Calculated properties

DFT-PBEsol predicts that V_{Si}^0 in Ge2SiTi3 in #194 (periodic cell with 36 atoms) has a D(E) averaged from about 0.4 eV below to about 0.4 eV above EF of 0.492 states/eV per atom.
DFT-PBEsol predicts that a neutral La-on-Au antisite in Ca3LaAu4 in Im-3m (32-atom cell) has a D(E) averaged from about 0.4 eV below to about 0.4 eV above EF of 0.658 states/eV per atom.
DFT-HSE06 gives a (010)-oriented InO4Ru surface in #13 (slab thickness = 11.4 Å) (remark: not the ground state; doubtful: two programs disagree under PBEsol) a maximum local spin moment of 1.698 μB.
DFT (LDA) predicts that In_{i}^0 in C2InSnY4 in #187 (periodic cell with 32 atoms) has a D(E) averaged from about 0.4 eV below to about 0.4 eV above EF of 0.455 states/eV per atom.
DFT-HSE06 gives a (100)-oriented Ge2WZr2 surface in #127 (slab thickness = 13.6 Å) a D(E) averaged from about 0.2 eV below to about 0.2 eV above EF of 0.511 states/eV per atom.
N12 predicts that V_{Ta}^0 in Ir5Ta in #65 (supercell size: 36 atoms, chemical potential limit: Ta-rich) (remark: doubtful: it includes the strain energy of another functional's geometry) has an E_form of 5.20 eV.
DFT-r2SCAN predicts that Mg_{Ag} in AgGaO4Zn2 in #121 (1-in-4 replacement) has a substitution energy E_sub of -3.94 eV.
DFT-PBEsol predicts that BaLa2S5Zn in #140 has a length of lattice vector a of 7.878 Å and a cell length c of 13.51 Å. When it is measured, a = 7.982, c = 13.671 Å (diffraction).